First-principles data

Task: estimate the PET-OMat-S (machine-learned potential) result for PbPdHf (space group Pnma) (remark: without LO-TO splitting).
Answer: top zone-centre optical mode 169 cm-1

Q: What does HSE give for Pb2ZnTi (space group P4/mmm) (remark: without LO-TO splitting)?
A: The top zone-centre optical mode is 168 cm-1.

Task: estimate the SevenNet-0 (machine-learned potential) result for Mn5Fe (space group Amm2) (remark: without LO-TO splitting).
Answer: top zone-centre optical mode 336 cm-1

Q: What does EAM (force field) give for ZrPt5Ag2 (space group I4/mmm) (remark: without LO-TO splitting)?
A: The top zone-centre optical mode is 203 cm-1.

Task: estimate the GGA-PBEsol result for MnPt3Fe4 (space group Pmmm) (remark: without LO-TO splitting).
Answer: top zone-centre optical mode 279 cm-1

Q: What does GGA-PBEsol give for Cu5Pt (space group P2/m) (remark: without LO-TO splitting)?
A: The top zone-centre optical mode is 267 cm-1.

Q: What does HSEsol give for Al4FeSc2Si2 (space group I4/mmm) (remark: without LO-TO splitting)?
A: The top zone-centre optical mode is 414 cm-1.

Task: estimate the PET-MAD-S 1.6 (machine-learned potential) result for Ga6Ta5 (space group Cmmm) (remark: without LO-TO splitting).
Answer: top zone-centre optical mode 279 cm-1

Task: estimate the GGA-PBEsol result for PtAs (space group P63/mmc) (remark: without LO-TO splitting).
Answer: top zone-centre optical mode 193 cm-1

Experimentally, InN (F-43m) has a highest zone-centre phonon of 457 cm⁻¹ (film, Raman scattering).
Q: What does GFN1-xTB (tight binding) give for InN (+0.75% biaxial strain in the (0001) plane) (remark: without LO-TO splitting)?
A: The top zone-centre optical mode is 427 cm-1.

Q: What does MACE-MPA-0 (machine-learned potential) give for NbSr2AlO6 (space group P4/mmm) (remark: without LO-TO splitting)?
A: The top zone-centre optical mode is 695 cm-1.

Task: estimate the PET-OMat-S (machine-learned potential) result for RuFe3Cd4 (space group P4/mmm) (remark: without LO-TO splitting).
Answer: top zone-centre optical mode 201 cm-1

Q: What does PET-OMat-S (machine-learned potential) give for InMnGe (space group P4/nmm) (remark: without LO-TO splitting)?
A: The top zone-centre optical mode is 228 cm-1.

Q: What does PET-OMat-S (machine-learned potential) give for Mn4Co8Pb3Si (space group R-3m) (remark: without LO-TO splitting)?
A: The top zone-centre optical mode is 358 cm-1.

Task: estimate the r²SCAN result for α-UNa2O4 (+1.5% shear strain between [010] and [100]) (remark: without LO-TO splitting).
Answer: top zone-centre optical mode 761 cm-1

Task: estimate the MACE-MPA-0 (machine-learned potential) result for GeZnSi2O6 (space group P3m1) (remark: without LO-TO splitting).
Answer: top zone-centre optical mode 845 cm-1

Task: estimate the MACE-MPA-0 (machine-learned potential) result for MoTi3CN (space group Amm2) (remark: without LO-TO splitting).
Answer: top zone-centre optical mode 600 cm-1

Q: What does GAM give for ordered MgP0.5Sb1.5 (space group Cmc21) (remark: without LO-TO splitting)?
A: The top zone-centre optical mode is 308 cm-1.

Measurements on KO3Cl (P21/m) find a highest zone-centre phonon of 982 cm⁻¹ (Raman).
Q: What does GGA-PBEsol give for monoclinic KO3Cl (remark: without LO-TO splitting)?
A: The top zone-centre optical mode is 936 cm-1.

Q: What does GGA-PBEsol give for SnGe3Si6 (space group Imm2) (remark: without LO-TO splitting)?
A: The top zone-centre optical mode is 472 cm-1.

Task: estimate the r²SCAN result for CoAgRb2Cl6 (space group P-3m1) (remark: without LO-TO splitting).
Answer: top zone-centre optical mode 318 cm-1

Q: What does PET-OMat-S (machine-learned potential) give for Ga3BiN4 (space group Pmm2) (remark: without LO-TO splitting)?
A: The top zone-centre optical mode is 629 cm-1.

Q: What does PET-OMat-S (machine-learned potential) give for Pd5Mn4 (space group I4/mmm) (remark: not the ground state; without LO-TO splitting)?
A: The top zone-centre optical mode is 234 cm-1.

Task: estimate the MACE-MPA-0 (machine-learned potential) result for ZrScNO2 (space group Imma) (remark: without LO-TO splitting).
Answer: top zone-centre optical mode 710 cm-1